How well do first-principles methods describe (C8H14N2)Br2 (P-1)?

### Volume
| source | value | notes |
|---|---|---|
| measured | 10.23 Å³/atom | 293 K, diffraction |
| r2SCAN+D4 | 11.15 Å³/atom | calculated |
| r2SCAN+rVV10 | 9.7 Å³/atom | calculated |